Computed values

Fr2MoOI5 (I4mm, tetragonal)
functional: TPSS
remark: not the ground state
maximum atom-resolved spin moment: 0.825 μB

CrNi5 (Cmmm, orthorhombic)
functional: hybrid DFT (HSE06)
remark: doubtful
mean atomic volume: 11.8 Å³ per atom

CaGeBr4 (C2/m, monoclinic), same cell size and shape as CaGeCl4
functional: RS-DDH
calculated band gap: 3.61 eV

vanadium disulfide (P63mc, hexagonal)
functional: rVV10
magnetic moment per atom: 0.18 μ_B/atom

TaPt (R-3m, rhombohedral)
functional: SCAN
calculated band gap: 0.00 eV
experimental value: TaPt (phase not stated): band gap = 0 eV (a metal, no gap)

LiSe8 (C2, monoclinic)
functional: DFT (r2SCAN)
near-Fermi-level density of states (DOS, window half-width ≈ 0.2 eV): 0.222 states/eV per atom

Cs2GeF2Cl4 (I4/mmm, tetragonal)
functional: r²SCAN+D3(BJ)-ATM
direction-averaged optical dielectric constant: 2.446
zero-frequency electronic refractive index (directional average): 1.564
refractive index difference n_e − n_o: -0.058

Rb4Au4Se2TeS (Imm2, orthorhombic), pressurized to 4 GPa
functional: DFT (r2SCAN)
direction-averaged optical dielectric constant: 5.245
zero-frequency electronic refractive index (directional average): 2.290

SrBi2SnO6 (R3, rhombohedral), pressurized to 4 GPa
functional: hybrid DFT (HSE06)
calculated lowest direct band-gap energy E_dir: 4.107 eV

F (I4/m)
functional: GLLB-SC
calculated band gap: 6.16 eV

zinc(II) oxide, (10-10) plane strained biaxially by +2.4%, remaining dimensions unchanged
functional: rigid-ion Morse (force field)
remark: without LO-TO splitting
maximum zone-center phonon frequency (no LO-TO splitting): 614 cm^-1
experimental value: unstrained ZnO (P63mc): highest zone-centre phonon = 551.7 cm⁻¹ (single crystal, 10 K, inelastic neutron scattering)

WRu3Al2 (P4/mmm, tetragonal), (100) plane strained biaxially by +2%, remaining dimensions unchanged
functional: PBEsol+DMFT
largest screened d-shell local moment in the paramagnetic phase: 0.066 μB
largest instantaneous d-shell moment m_inst: 1.492 μB
quasiparticle mass enhancement factor m*/m_b: 1.095

Ag5H4F (R-3m, rhombohedral)
functional: DFT-PBEsol
remark: without LO-TO splitting
maximum zone-center phonon frequency (no LO-TO splitting): 688 cm^-1

silver(I) arsenate (P-43n, cubic), +2% isotropic strain within the (001) plane
functional: DFT-PBEsol
near-Fermi-level density of states (DOS, window half-width ≈ 0.4 eV): 0.297 states/eV per atom
strain energy per atom: 2.476 meV per atom
mean biaxial stress (tension positive): 1.306 GPa

InGaSe2 (Pmn21, orthorhombic)
functional: DFT-PBEsol
remark: doubtful
low-frequency dielectric constant: 22.7

TiCoAl2 (P4/mmm, tetragonal)
functional: PET-OMat-S (machine-learned potential)
minimum optical phonon frequency ω_min at the Γ point (imaginary modes negative): 189.9 cm^-1

chromium diphosphide (P-6m2, hexagonal)
functional: DFT-PBEsol
remark: without LO-TO splitting
maximum zone-center phonon frequency (no LO-TO splitting): 538 cm^-1

Mg2Cd3S4Te (R3m, rhombohedral)
functional: HLE17
reciprocal of the direction-averaged inverse hole effective mass: 0.595 m_e

Ca4NPTe (Cmcm, orthorhombic)
functional: DFT (LDA)
calculated band gap: 0.47 eV

BaCu2Si (P63/mmc)
functional: OFR2
near-Fermi-level density of states (DOS, window half-width ≈ 0.2 eV): 0.400 states/eV per atom

Al4P2AsSb (Amm2, orthorhombic)
functional: PET-OMAD-S (machine-learned potential)
incompressibility: 69 GPa

Rb2LiMoF6 (Fm-3m, cubic), same cell size and shape as K2LiMoF6
functional: DFT-PBEsol
minimum optical phonon frequency ω_min at the Γ point (imaginary modes negative): 101.5 cm^-1

SrPbHf2S6 (Imm2, orthorhombic)
functional: DFT (LDA)
calculated band gap: 1.15 eV

BaSrBiVO6 (R3, rhombohedral)
functional: DFT (r2SCAN)
remark: without LO-TO splitting
maximum zone-center phonon frequency (no LO-TO splitting): 760 cm^-1